GGA-PBE run on LaCrGe3 (lanthanum chromium germanide) [#194] finished: formation energy from the elements = -0.5 eV atom⁻¹
GGA-PBEsol run on SrAg2S2 (strontium silver sulfide) [#141], -0.75% uniaxial strain along [100] finished: reciprocal of the direction-averaged inverse hole effective mass = 0.402 mₑ, E_strain = 0.287 meV atom⁻¹, uniaxial stress σ (positive in tension) = -0.488 GPa
HSE06 run on Mn-Fe-Ga compound MnFe5Ga4 [#123] finished: DOS within ~0.2 eV of E_F = 0.328 states/eV per atom, spin polarization P close to the Fermi level = -30.28 %, largest on-site spin moment = 3.354 μB
PBE0 run on Ba2AlGeP [#11] finished: calculated band gap = 1.3 eV
GW (G₀W₀@r²SCAN) run on Rb2AsGeH [#11], on the lattice of Rb2AsSnH finished: calculated smallest valence-to-conduction band gap at the same k-point = 0.760 eV
MS-PBEl run on Cr-Ru compound CrRu3 [#25] finished: DOS within ~0.2 eV of E_F = 0.951 states/eV per atom, average Fermi velocity = 3.946 10⁵ m/s
QSGW run on GaBN2 [#160] finished: calculated smallest valence-to-conduction band gap at the same k-point = 5.685 eV
N12-SX run on Ga2Al2NAs3 [#115], +1.5% biaxial strain in the (001) plane finished: calculated smallest valence-to-conduction band gap at the same k-point = 1.405 eV, median photon energy hν for optical transitions = 5.323 eV
SevenNet-l3i5 (machine-learned potential) run on InAu2Sb (indium gold antimonide) [#123] finished: second-order elastic constant C44 = 5.11 GPa, Poisson's ratio (Voigt–Reuss–Hill average) = 0.434, aggregate compressional wave velocity V_P = 2.830 km s⁻¹, S-wave velocity of the polycrystalline material = 0.966 km s⁻¹, elastic Debye temperature θ_D = 113.3 K
r²SCAN run on Sr2Pd4As3 (strontium palladium arsenide) [#119], -0.5% biaxial strain in the (001) plane finished: cell parameter a = 4.316 angstrom, c lattice constant = 20.05 angstrom, density = 7.341 g/cm^3, avg. NN distance r_NN = 2.655 angstrom, distance from strontium to the closest atom in its first coordination shell = 3.253 angstrom, d_max from Sr to its first coordination shell = 3.529 angstrom
LDA run on α-calcium fluoride, -3% biaxial strain in the (110) plane finished: reciprocal of the direction-averaged inverse hole effective mass = 1.707 mₑ, E_strain = 13.15 meV atom⁻¹, average in-plane normal stress (+ tensile, − compressive) = -5.649 GPa
MACE-MPA-0 (machine-learned potential) run on U-Sn compound USn [#194] finished: G_Hill = 31.79 GPa, VRH Young's modulus = 84.09 GPa, Poisson's ratio (Voigt–Reuss–Hill average) = 0.323, aggregate compressional wave velocity V_P = 3.472 km s⁻¹, S-wave velocity of the polycrystalline material = 1.776 km s⁻¹, elastic Debye temperature θ_D = 191.9 K
optB86b-vdW run on Ti-Mo-Ga compound Ti2MoGa2 [#127] finished: DOS within ~0.2 eV of E_F = 0.667 states/eV per atom
GGA-PBEsol run on CaC2 [I4/mmm], at 6 GPa finished: cell parameter a = 3.697 angstrom, c lattice constant = 6.241 angstrom, density = 2.496 g/cm^3, avg. NN distance r_NN = 1.669 angstrom, distance from carbon to the closest atom in its first coordination shell = 1.258 angstrom, d_max from C to its first coordination shell = 1.258 angstrom; vs lab value: CaC2 (I, tetragonal, I4/mmm) at ambient pressure: a = 3.89, c = 6.38 Å; CaC2 (tetragonal, I4/mmm) at ambient pressure: density 2.204 g/cm³ (X-ray)
MS2 run on Ta-Ni compound TaNi [#221] finished: V/N = 14 Å3/atom
MS-PBEl run on Ag-Co-Sn compound Ag5CoSn2 [#160] finished: DOS within ~0.2 eV of E_F = 0.290 states/eV per atom, spin polarization P close to the Fermi level = -20.24 %, largest on-site spin moment = 1.797 μB
r²SCAN+rVV10 run on NbWTe4 (niobium tungsten telluride) [#8] finished: V/N = 26 Å3/atom
SevenNet-0 (machine-learned potential) run on tungsten digermanide [#180] finished: formation energy from the elements = 0.0 eV atom⁻¹
r²SCAN+rVV10 run on Se7O6F30 [#148] finished: V/N = 12 Å3/atom
SevenNet-l3i5 (machine-learned potential) run on Ti6CoS2 (titanium cobalt sulfide) [#189] finished: second-order elastic constant C44 = 59.61 GPa, Poisson's ratio (Voigt–Reuss–Hill average) = 0.368, aggregate compressional wave velocity V_P = 6.052 km s⁻¹, S-wave velocity of the polycrystalline material = 2.763 km s⁻¹, elastic Debye temperature θ_D = 381.6 K
SevenNet-0 (machine-learned potential) run on Nb-W-Pt-Cu compound Nb4W2PtCu [#166] (remark: without LO-TO splitting) finished: highest Γ-point phonon frequency = 183 cm⁻¹
rVV10 run on Co-Ni-Ga compound Co2NiGa3 [#123] (remark: doubtful: it includes the strain energy of another functional's geometry) finished: formation energy from the elements = -0.2 eV atom⁻¹
PET-OMat-S (machine-learned potential) run on CuInSTe [#160] finished: second-order elastic constant C44 = 14.71 GPa, Poisson's ratio (Voigt–Reuss–Hill average) = 0.363, aggregate compressional wave velocity V_P = 3.622 km s⁻¹, S-wave velocity of the polycrystalline material = 1.677 km s⁻¹, elastic Debye temperature θ_D = 188.1 K
PET-OMAD-S+D3(BJ) (machine-learned potential) run on C8H6O4 [#2], at 1 GPa finished: V/N = 9 Å3/atom; vs lab value: C8H6O4 (P-1) at ambient pressure: volume 9.85 Å³/atom (298 K, diffraction)
TASK run on alpha-lithium nitride finished: reciprocal of the direction-averaged inverse hole effective mass = 1.318 mₑ
r²SCAN run on Ta-Mn-Ni compound TaMnNi6 [#123] finished: lowest q = 0 optical phonon frequency ν_opt (minus sign if imaginary) = 130.3 cm⁻¹
r²SCAN run on NbMo2O6 (niobium molybdenum oxide) [#136], +3% biaxial strain in the (100) plane (remark: doubtful) finished: E_strain = 17.93 meV atom⁻¹
GGA-PBEsol run on Ge6SSe4Te [#8] finished: formation energy from the elements = -0.2 eV atom⁻¹
PBEsol0 run on Ba3SSe2 [#164], -1% biaxial strain in the (11-20) plane finished: calculated smallest valence-to-conduction band gap at the same k-point = 3.638 eV
PBEsol+D3(BJ) run on C4H12I4N2 [#2], at 3 GPa (remark: doubtful) finished: CBM effective mass = 1.24 mₑ
r²SCAN run on α-rhombohedral boron, -0.8% uniaxial strain along [11-20] finished: reciprocal of the direction-averaged inverse hole effective mass = 0.271 mₑ, E_strain = 0.678 meV atom⁻¹, uniaxial stress σ (positive in tension) = -3.613 GPa; vs lab value: unstrained B (β-rhombohedral, R-3m): hole mass 1.8 m_e
HSE06 run on wolframite-type InVO4 [P2/c], +2.4% biaxial strain in the (001) plane, other dimensions held finished: calculated band gap = 3.0 eV